Computed values

crystal & space group & case & experiment & theory & remark & cell volume per atom [Å^3/atom] \\
\hline
B2 PdAl & Pm$\bar{3}$m, #221 & +1% [111] uniaxial strain & - & HSE06 hybrid DFT & - & 14.3 \\
TiNbCo$_4$ & F$\bar{4}$3m, #216 & - & - & r2SCAN meta-GGA & - & 12.6 \\
Ta$_3$V$_2$CN$_4$ & P3m1, #156 & - & - & BEEF-vdW & - & 10.3 \\
BaIrPtO$_6$ & P312, #149 & -0.5% equibiaxial strain in (0001) & - & DFT-LDA & doubtful & 14.5 \\
In$_2$AlN$_3$ & P3m1, #156 & +0.5% [0001] uniaxial strain & - & PET-MAD-S 1.6 (machine-learned potential) & - & 13.8 \\
C22H18Cl2N2Pd & P-1 & at 6 GPa & C22H18Cl2N2Pd (P-1) at ambient pressure: volume = 11.11 Å³/atom (200 K, diffraction) & r2SCAN+D3(BJ) & - & 8.1 \\
Ni5GaP & P4/mmm & -1% biaxial strain in the (100) plane & - & r2SCAN meta-GGA & - & 11.1 \\
VNiSi & Pnma, #62 & -2% equibiaxial strain in (010) & - & r2SCAN meta-GGA & - & 11.8 \\
W$_3$Pb & Pm$\bar{3}$n, #223 & - & - & r2SCAN meta-GGA & - & 17.3 \\
Sr$_5$N$_2$Se$_2$ & C2/m, #12 & under an applied pressure of 6 GPa & - & HSE06 hybrid DFT & - & 23.8 \\
VF3Cl & Pm-3m & - & - & DFT-LDA & doubtful & 11.6 \\
MnFe$_2$PtNi$_2$ & P4mm, #99 & -1% equibiaxial strain in (001) & - & GGA-PBEsol & doubtful & 11.8 \\
WRu$_2$Ga & P4/mmm, #123 & - & - & r2SCAN meta-GGA & - & 14.1 \\
Fe$_2$Pt$_2$Ni$_3$ & Cmmm, #65 & +1% [100] uniaxial strain & - & EAM (force field) & - & 11.8 \\
VNbO$_5$ & P4/nmm, #129 & - & - & PET-OMAD-S+D3(BJ) (machine-learned potential) & - & 12.9 \\
indium vanadate-V & - & - & InVO4 (Cmcm): volume = 13.53 Å³/atom (diffraction) & GGA-PBEsol & - & 11.0 \\
Fe$_2$CoSn & F$\bar{4}$3m, #216 & - & - & GGA-PBEsol & - & 12.8 \\
Co2Pb3 & P-3m1 & - & - & GAM & doubtful: it relaxed to a cell whose proportions differ from the given one's by over 8% & 22.9 \\
W3VS8 & P-6m2 & - & - & rev-vdW-DF2 & - & 17.7 \\
Mn$_2$NiIn$_3$ & P4/mmm, #123 & - & - & r2SCAN meta-GGA & - & 17.3 \\
Sr$_2$SnO$_4$ (strontium orthostannate) & Cmce, #64 & - & - & PBEsol+D3(BJ) & - & 14.7 \\
Ba$_6$SnO$_8$ & Fm$\bar{3}$m, #225 & +3% equibiaxial strain in (001) & - & GGA-PBEsol & - & 21.5 \\
BSe (boron monoselenide) & R$\bar{3}$m, #166 & under an applied pressure of 1 GPa & - & r2SCAN+D3(BJ) & - & 15.7 \\
ordered Mg$_{0.5}$Cd$_{0.5}$Te & Amm2, #38 & - & - & WC & - & 33.8 \\
La$_4$SeS$_3$O$_4$ & Cm, #8 & under an applied pressure of 2 GPa & - & r2SCAN meta-GGA & - & 19.4 \\
Pt$_2$AgCu$_3$ & P4/mmm, #123 & - & - & HSE06 hybrid DFT & - & 14.0 \\
CdScBi & P4/nmm, #129 & - & - & MACE-MPA-0 (machine-learned potential) & - & 26.3 \\
BaHfAsPO8 & Cm & - & - & PET-OMat-S (machine-learned potential) & - & 16.0 \\
CsK$_2$RhO$_2$ & I4/mmm, #139 & +1% equibiaxial strain in (001) & - & r2SCAN meta-GGA & - & 23.9 \\
LaAuCuGa$_2$ & P4/nmm, #129 & +1% equibiaxial strain in (001) & - & SevenNet-l3i5 (machine-learned potential) & - & 20.1 \\
Zr$_4$Cu & C2/m, #12 & - & - & PET-OMAD-S (machine-learned potential) & - & 20.1 \\
FeCo2In & P4/mmm & - & FeCo2In (Fm-3m): volume = 11.67 Å³/atom (diffraction) & r2SCAN meta-GGA & - & 13.2 \\